First-principles data

## VMoO5 (vanadyl molybdate) (P4/n, no. 85)
r2SCAN+D3(BJ) results
largest atomic spin magnetic moment: 0.723 Bohr magnetons
experimental value: ordered moment 0.41 μB (for V, 2 K, neutron powder diffraction)

## FeF2, (001) film, about 10 Å thick
HSE results
remark: not the ground state
largest atomic spin magnetic moment: 3.603 Bohr magnetons

## Co2CuSrF8(010) surface (Cmmm, no. 65), slab thickness = 3.6 Å
r²SCAN results
largest atomic spin magnetic moment: 2.809 Bohr magnetons

## Cs2RuCl6 (cesium hexachlororuthenate(IV)) (Fm-3m, no. 225)
PBEsol+SOC results
largest atomic spin magnetic moment: 1.391 Bohr magnetons
maximum absolute m_orb over all atomic sites: 0.303 Bohr magnetons